Simulation summary

Q: What does rev-vdW-DF2 give for ordered Sn₀.₅Si₀.₅O₂ in #65 (at the lattice parameters of SnGeO₄) (remark: without LO-TO splitting)?
A: The highest-frequency Γ mode without LO–TO splitting is 696 cm-1.

Task: estimate the DFT-PBEsol result for ordered ZnS₀.₅Se₀.₅ in #115 (-1.5% [100] uniaxial strain, lateral dimensions fixed) (remark: without LO-TO splitting).
Answer: highest-frequency Γ mode without LO–TO splitting 293 cm-1

Q: What does DFT (LDA) give for Al2TeSe in R3m (remark: without LO-TO splitting)?
A: The highest-frequency Γ mode without LO–TO splitting is 446 cm-1.

Task: estimate the DFT (LDA) result for Ag1 Au1 Cd2 in #225 (remark: without LO-TO splitting).
Answer: highest-frequency Γ mode without LO–TO splitting 151 cm-1

Task: estimate the DFT-PBEsol result for double perovskite Sr₂VMoO₆ (remark: not the ground state; doubtful; without LO-TO splitting).
Answer: highest-frequency Γ mode without LO–TO splitting 753 cm-1

Q: What does DFT-PBEsol give for ordered Hf₀.₅Zr₀.₅O₂ in #115 (under biaxial strain of -2% in the (001) plane) (remark: without LO-TO splitting)?
A: The highest-frequency Γ mode without LO–TO splitting is 698 cm-1.

Task: estimate the DFT-PBEsol result for Hf2 K1 La1 O6 in #225 (at the lattice parameters of KLaTi₂O₆) (remark: without LO-TO splitting).
Answer: highest-frequency Γ mode without LO–TO splitting 1097 cm-1

Q: What does DFT-PBE give for rock-salt BaS in Fm-3m (remark: without LO-TO splitting)?
A: The highest-frequency Γ mode without LO–TO splitting is 137 cm-1.
In the lab, it shows a highest zone-centre phonon of 150 cm⁻¹ (infrared reflection TO mode).

Task: estimate the DFT-PBEsol result for Ba1 Hf2 O6 Sn1 in #25 (remark: without LO-TO splitting).
Answer: highest-frequency Γ mode without LO–TO splitting 730 cm-1

Q: What does rigid-ion Morse (force field) give for Ge2Si3O10 in C2 (remark: without LO-TO splitting)?
A: The highest-frequency Γ mode without LO–TO splitting is 1039 cm-1.

Q: What does DFT-PBEsol give for Ba2 Nb1 O6 Ti1 in #123 (remark: without LO-TO splitting)?
A: The highest-frequency Γ mode without LO–TO splitting is 599 cm-1.

Q: What does DFT-PBE give for α-Sn in Fd-3m (remark: without LO-TO splitting)?
A: The highest-frequency Γ mode without LO–TO splitting is 173 cm-1.
Experimentally, Sn (diamond cubic (alpha-Sn), Fd-3m) has a highest zone-centre phonon of 198 cm⁻¹ (film, 300 K, Raman spectroscopy).

Task: estimate the DFT (LDA) result for a 2D sheet of Cd1 S1 Se1 Sn1 (isotropic in-plane strain of +0.8%) (remark: without LO-TO splitting).
Answer: highest-frequency Γ mode without LO–TO splitting 255 cm-1

Task: estimate the GFN1-xTB (tight binding) result for ordered Si₂.₅Ge₀.₅C₂ in #156 (remark: without LO-TO splitting).
Answer: highest-frequency Γ mode without LO–TO splitting 776 cm-1

Q: What does PET-OMat-S (machine-learned potential) give for Fe3MnB2 in Fmm2 (remark: without LO-TO splitting)?
A: The highest-frequency Γ mode without LO–TO splitting is 563 cm-1.

Q: What does DFT-PBE give for In1 Pt2 in #227 (remark: without LO-TO splitting)?
A: The highest-frequency Γ mode without LO–TO splitting is 229 cm-1.

Q: What does DFT-PBEsol give for Li2VNbO6 in R-3 (remark: without LO-TO splitting)?
A: The highest-frequency Γ mode without LO–TO splitting is 866 cm-1.

Task: estimate the PET-MAD-S 1.6 (machine-learned potential) result for LaY4N5 in R-3m (-1% biaxial strain in the (0001) plane) (remark: without LO-TO splitting).
Answer: highest-frequency Γ mode without LO–TO splitting 558 cm-1

Q: What does SevenNet-0+D3(BJ) (machine-learned potential) give for ordered AuCl₀.₅Br₀.₅ in #109 (remark: without LO-TO splitting)?
A: The highest-frequency Γ mode without LO–TO splitting is 288 cm-1.

Task: estimate the rigid-ion Morse (force field) result for LiNbO3-type magnesium titanate in #161 (remark: without LO-TO splitting).
Answer: highest-frequency Γ mode without LO–TO splitting 822 cm-1
When MgTiO3 (R-3) is measured, the highest zone-centre phonon is 714 cm⁻¹ (powder, 293 K, Raman spectroscopy).

Q: What does DFT-r2SCAN give for Ag1 Cu1 Pd1 Sb1 in #216 (remark: without LO-TO splitting)?
A: The highest-frequency Γ mode without LO–TO splitting is 138 cm-1.

Task: estimate the DFT-PBEsol result for RbKAu2 in Fm-3m (at 4 GPa) (remark: without LO-TO splitting).
Answer: highest-frequency Γ mode without LO–TO splitting 139 cm-1

Task: estimate the MACE-MPA-0 (machine-learned potential) result for As3 O8 Y1 in #8 (remark: without LO-TO splitting).
Answer: highest-frequency Γ mode without LO–TO splitting 715 cm-1

Q: What does MACE-MPA-0 (machine-learned potential) give for Ag1 Cu1 Sn2 in #156 (remark: without LO-TO splitting)?
A: The highest-frequency Γ mode without LO–TO splitting is 185 cm-1.